DFT results

When NaCl-type calcium telluride (biaxially strained by +3% in the (110) plane) is calculated with r²SCAN, the volume per atom is 34.0 Å3/atom. In the lab, unstrained CaTe (Fm-3m) shows a volume of 31.93 Å³/atom (diffraction).